Computed values

DD-RSH-CAM predicts that ZrSiO4 in I41/amd has a calculated widest gap near the Fermi level of 8.235 eV and a calculated gap between filled and empty levels of 8.235 eV. In experiments on it, the band gap is 7.1 eV (estimate from synchrotron-excited luminescence spectra).